Simulation summary

PdAs2 in Pa-3 | r2SCAN+rVV10 | incompressibility: 128 GPa
LiMg4RhF12 in P2_1 | DFT-r2SCAN | incompressibility: 77 GPa
NaTi3Ru3AlTe in I-4m2 | DFT-r2SCAN | incompressibility: 90 GPa
Pd2ZnAl in Fm-3m | DFT-r2SCAN | incompressibility: 167 GPa
ScAs (scandium arsenide) in P6_3/mmc | DFT-r2SCAN | incompressibility: 92 GPa
Th3As5S in Pmmn | DFT-r2SCAN | incompressibility: 100 GPa
Na6TaSbS8 in P-4 | r2SCAN+rVV10 | incompressibility: 27 GPa
τ-boride Ni21B6Sb2 | DFT-r2SCAN | incompressibility: 234 GPa
ThCoGe2 in Cmcm | DFT-r2SCAN | incompressibility: 131 GPa
alpha-tungsten monoboride | DFT-r2SCAN | incompressibility: 362 GPa [experiment: bulk modulus 381 GPa (powder, radial X-ray diffraction in a diamond anvil cell to 36 GPa)]
BaZn3O4 in P3121 | r2SCAN+rVV10 | incompressibility: 122 GPa
2H-CrS2 in P63/mmc | r2SCAN+rVV10 | incompressibility: 41 GPa
LiMg3IrPtGa2 in P3m1 | r2SCAN+rVV10 | incompressibility: 93 GPa
NaTaN2 in P-62m | DFT-r2SCAN | incompressibility: 67 GPa
CsAlAs2SeS4 in P1 | DFT-r2SCAN | incompressibility: 16 GPa
ScIr3B in Pm-3m | DFT-PBEsol | incompressibility: 260 GPa